{"compound": "MnPd", "space_group": "Pm3̄m", "method": "BEEF-vdW, with its ensemble's spread", "formation energy from the elements [eV per atom]": -0.38}
{"compound": "fluorite-type CoSi2", "space_group": "Fm-3m", "method": "AM05", "formation energy from the elements [eV per atom]": -0.61, "expt.": "formation enthalpy = -24.6 kcal/mol (298 K)"}
{"compound": "D022 TaAl3", "space_group": "I4/mmm", "method": "revTPSS", "a [Å]": 3.829, "unit-cell parameter c [Å]": 8.496, "expt.": "a = 3.84, c = 8.56 Å (DO22)"}
{"compound": "filled skutterudite CeFe₄P₁₂", "method": "AM05", "elastic constant C33 [GPa]": 395, "elastic constant C44 [GPa]": 137, "elastic constant C66 [GPa]": 137}
{"compound": "rutile-type NiF₂", "method": "optB86b-vdW", "calculated minimum direct band gap [eV]": 1.29, "expt.": "band gap = 9.0 eV"}
{"compound": "beta-Cs₂SO₄", "method": "B3LYP", "remark": "the highest of several in any direction", "ω_LO(q → 0) [cm-1]": 1143}
{"compound": "BaFe2Se3", "space_group": "Pnma", "method": "MS2", "site-resolved spin magnetic moment of Fe [Bohr magnetons]": 3.01, "expt.": "ordered moment = 2.8 μB (orthorhombic Pnma, powder, for Fe, neutron scattering)"}
{"compound": "CaSnO₃", "space_group": "Pnma", "method": "r2SCAN+rVV10", "elastic constant C33 [GPa]": 267, "elastic constant C44 [GPa]": 81.2, "elastic constant C66 [GPa]": 101}
{"compound": "rocksalt LaSe", "method": "vdW-DF3-opt2", "a [Å]": 6.061, "expt.": "a = 6.06 Å (rock-salt)"}
{"compound": "Yb₂Ni₁₂P₇", "space_group": "P6̄", "method": "HSEsol", "formation energy from the elements [eV per atom]": -0.80}
{"compound": "Ta", "space_group": "Im-3m", "method": "DFT-LDA", "cell volume per atom [Å^3/atom]": 17.2, "expt.": "volume = 18.06 Å³/atom (diffraction)"}
{"compound": "scheelite-type BaMoO₄", "space_group": "I4₁/a", "system": "r²SCAN-relaxed geometry", "method": "G₀W₀@PBE", "calculated bandgap energy [eV]": 6.48, "expt.": "optical gap = 4.47 eV (scheelite, powder, ball-milled 30 min at 850 rpm, crystallite size 27 nm, UV-Vis absorption)"}
{"compound": "B2 NiAl", "space_group": "Pm3̄m", "method": "RPBE", "bulk modulus B_0 [GPa]": 151, "expt.": "bulk modulus = 166 GPa"}
{"compound": "Nd2Zr2O7", "space_group": "Fd-3m", "method": "HSE", "remark": "4f levels left out", "calculated bandgap energy [eV]": 5.20}
{"compound": "CeNi₂Al₃", "space_group": "P6/mmm", "method": "revTPSS", "a [Å]": 5.225, "unit-cell parameter c [Å]": 4.010, "expt.": "a = 5.28, c = 4.04 Å (CaCu5 type superstructure)"}
{"compound": "A15 V3Ir", "space_group": "Pm-3n", "method": "optB88-vdW", "cell volume per atom [Å^3/atom]": 13.6, "expt.": "volume = 13.70 Å³/atom (diffraction)"}
{"compound": "perovskite KNiF3", "space_group": "Pm-3m", "method": "HSE", "a [Å]": 4.031, "expt.": "a = 4.013 Å (perovskite, cubic or pseudocubic cell)"}
{"compound": "tetragonal Mo₅Si₃", "method": "vdW-DF3-opt2", "total magnetic moment per atom [μB per atom]": 0.00}
{"compound": "Na₂Ti₂As₂O", "space_group": "I4/mmm", "method": "HSE06+D3", "calculated bandgap energy [eV]": 0.39}
{"compound": "vacancy-ordered double perovskite Rb₂TeBr₆", "method": "vdW-DF-cx", "cell volume per atom [Å^3/atom]": 34.4}
{"compound": "L12 Cu3Au", "space_group": "Pm-3m", "method": "DFT-LDA", "formation energy from the elements [eV per atom]": -0.04, "expt.": "formation enthalpy = -29 kJ/mol (320 K)"}
{"compound": "Nowotny–Juza LiZnN", "method": "MS2", "a [Å]": 4.852, "expt.": "a = 4.877 Å (fluorite type)"}
{"compound": "hcp Sc", "space_group": "P63/mmc", "method": "revTPSS", "isotropic shear modulus [GPa]": 33.8, "polycrystalline elastic modulus E [GPa]": 84.6, "effective isotropic Poisson ratio": 0.253, "elastic constant C11 [GPa]": 107, "elastic constant C12 [GPa]": 40.5, "elastic constant C13 [GPa]": 28.5, "expt.": "shear modulus = 29.1 GPa (hexagonal), Young's modulus = 74 GPa, Poisson's ratio = 0.27 (polycrystal, 298 K), C11 = 98.6 GPa (single crystal, 300 K), C12 = 39.7 GPa (hexagonal, single crystal, 298 K), C13 = 29.4 GPa (295 K, measured values compiled by Hearmon)"}
{"compound": "TaCl5", "space_group": "C2/m", "method": "optB86b-vdW", "formation energy from the elements [eV per atom]": -1.56, "expt.": "formation enthalpy = -859 kJ/mol (monoclinic, 298 K)"}